First-principles data

| formula | space group | system | functional | remark | result | measured |
|---|---|---|---|---|---|---|
| HfNbAg | P4/nmm, #129 | - | DFT-HSE06 | without LO-TO splitting | top zone-centre optical mode 227 1/cm | - |
| ZrPdSi | Pnma, #62 | - | PET-OMAD-S (machine-learned potential) | without LO-TO splitting | top zone-centre optical mode 357 1/cm | - |
| Al3AsSb2 | Imm2 | - | DFT (LDA) | without LO-TO splitting | top zone-centre optical mode 350 1/cm | - |
| VWRhAu | Pmmm, #47 | - | MACE-MPA-0 (machine-learned potential) | without LO-TO splitting | top zone-centre optical mode 203 1/cm | - |
| LiCa2AgBr6 | R3, #146 | +4.5% [1-100] uniaxial strain, lateral dimensions fixed | DFT-PBEsol | without LO-TO splitting | top zone-centre optical mode 219 1/cm | - |
| zinc oxide (ZnO) | - | (10-10) biaxial strain, ε = -2% | DFT-r2SCAN | - | mean atomic volume 12 Å³/atom | unstrained ZnO (P63mc): volume = 11.90 Å³/atom (293 K, diffraction) |
| CaLaIrCu | Amm2, #38 | - | PET-MAD-S 1.6 (machine-learned potential) | - | lowest ω_opt(Γ) (< 0 if imaginary) 85.99 1/cm | - |
| BaAgInGa2 | Imm2, #44 | - | vdW-DF-cx | - | DOS within ~0.2 eV of EF 0.387 states/eV per atom | - |
| ordered ScZr0.5Ti0.5Cu4 | I4/mmm, #139 | - | DFT-r2SCAN | without LO-TO splitting | top zone-centre optical mode 281 1/cm | - |
| Mn2SnS4 | Cmmm, #65 | strained +1.5% in shear between [010] and [100] | AM05 | - | total magnetic moment per atom 0.0 μB per atom | - |
| ZrCu2Al | P63/mmc, #194 | - | DFT-PBEsol | - | mean atomic volume 15 Å³/atom | - |
| MgLu2IrO6 | R-3 | - | vdW-DF | - | DOS within ~0.2 eV of EF 0.562 states/eV per atom; near-EF spin polarization -60.71 %; largest local spin magnetic moment μ_spin 0.529 μ_B | - |
| LaYSbC2 | I4mm, #107 | - | vdW-DF2 | doubtful | DOS within ~0.2 eV of EF 0.501 states/eV per atom | - |
| ordered CaOBr0.25Cl0.75 | Cm, #8 | - | rVV10 | - | hole effective mass (harmonic mean over directions) 2.399 m0; ω_max(Γ) of the simulation cell 818.9 1/cm; mixing energy relative to CaOCl and CaOBr in the C2/m structure 1.177 meV per atom | - |
| stannite Cu2ZnSiTe4 | - | ε_[110] = +0.75%, uniaxial | PET-OMAD-S (machine-learned potential) | - | lowest ω_opt(Γ) (< 0 if imaginary) 51.36 1/cm | - |
| Ca2Ru2GaSi | P4mm, #99 | - | OFR2 | - | DOS within ~0.4 eV of EF 0.613 states/eV per atom | - |
| K5LiO2Po | P4/mmm, #123 | - | PET-MAD-S 1.6 (machine-learned potential) | - | arithmetic mean of the Voigt and Reuss shear moduli 11.48 GPa; E_VRH 29.41 GPa; elastic stiffness constant C11 44.97 GPa; elastic stiffness constant C12 9.08 GPa; elastic stiffness constant C13 14.62 GPa; elastic stiffness constant C33 35.36 GPa | - |
| CuAuSn | I4/mmm | +4.5% uniaxial strain along [110] | DFT-r2SCAN | - | mean atomic volume 18 Å³/atom | - |
| sodium cadmium phosphate (NaCdPO4) | I-4, #82 | - | DFT-r2SCAN | - | lowest ω_opt(Γ) (< 0 if imaginary) 102.7 1/cm; ε∞ (isotropic average) 2.455; directionally averaged long-wavelength refractive index 1.567; double refraction (ne − no) 0.001 | - |
| BaZnGa2Ge | I-4m2, #119 | - | SevenNet-0 (machine-learned potential) | - | E_f -0.4 eV atom⁻¹ | - |
| Li2ScGaSe4 | I-4, #82 | - | r²SCAN+D3(BJ)-ATM | without LO-TO splitting | top zone-centre optical mode 342 1/cm | - |
| AgCd2AlTe4 | I-42m, #121 | pressurized to 1.5 GPa | PET-MAD-S 1.6+D3(BJ) (machine-learned potential) | without LO-TO splitting | top zone-centre optical mode 314 1/cm | - |
| HgPbCl6 | R-3 | - | DFT-HSE06 | - | calculated smallest direct gap 1.641 eV | - |
| Y2AsBi | P4/nmm, #129 | - | HISS | - | lowest ω_opt(Γ) (< 0 if imaginary) -48.40 1/cm | - |